Simulation summary

DFT-PBEsol run on tetragonal AlGaPAs (#115) finished: cell parameter a = 3.932 Å, cell parameter along the c axis = 11.12 Å, ρ_calc = 3.912 g/cm3, average nearest-neighbor distance ⟨d_NN⟩ = 2.394 Å
DFT (LDA) run on monoclinic PtNi₃GeSi₃ (#6), uniaxially strained by +3% along [100], zero transverse strain finished: calculated bandgap energy = 0.00 eV
DFT-PBE run on orthorhombic Al₄PAs₃ (#25), +1.5% isotropic strain within the (001) plane (remark: doubtful) finished: average electron effective mass = 0.33 m₀
HSE06@PBE run on TeO₂, 2D sheet finished: calculated E_g (direct) = 3.716 eV
DFT (LDA) run on orthorhombic Pd₂MnPt₃Ni₂ (#65) (remark: doubtful: it includes the strain energy of another functional's geometry) finished: formation energy = -0.06 eV atom⁻¹
DFT-PBEsol run on cubic CsAlS₂ (#227) finished: average electron effective mass = 0.33 m₀
DFT-HSE06 run on Sn₂Ge₂P₂IBr, 2D sheet, in-plane ε_xx = ε_yy = -1.5% (remark: doubtful) finished: electron affinity χ = 4.06 eV
DFT-PBE run on monoclinic HfZrO₄ (#12), (010) plane strained biaxially by +1%, remaining dimensions unchanged finished: average electron effective mass = 0.93 m₀
PET-OMat-S (machine-learned potential) run on tetragonal NiSi₃P₄ (#121), pressurized to 4 GPa finished: mean atomic volume = 17.0 Å^3/atom; vs experimental value: NiSi3P4 (I-42m) at ambient pressure: volume 17.22 Å³/atom (diffraction)
PET-OMat-S (machine-learned potential) run on TiAs (P63/mmc), +2% biaxial strain in the (0001) plane finished: strain energy per atom = 7.052 meV/atom, mean in-plane stress σ_∥ (positive = tensile) = 3.238 GPa
PET-MAD-S 1.6 (machine-learned potential) run on rock-salt AgBr finished: formation energy = -0.54 eV atom⁻¹; vs experimental value: formation enthalpy -23.99 kcal/mol, or -0.5202 eV/atom (298 K)
DFT-PBE run on trigonal Rb₃As₅O₉ (#157) finished: formation energy = -1.43 eV atom⁻¹